1T-PtSe2 (P-3m1): theory against experiment

### Lattice constant a
| source | value | notes |
|---|---|---|
| lab | 3.727 Å | 1T bulk |
| lab | 3.732 Å | CdI2 type |
| rVV10 | 3.828 Å | calculated |
| r2SCAN+D3(BJ) | 3.731 Å | calculated |
| PBEsol | 3.761 Å | calculated |
| PBE+D3(BJ) | 3.772 Å | calculated |
| r2SCAN+rVV10 | 3.73 Å | calculated |
| rev-vdW-DF2 | 3.784 Å | calculated |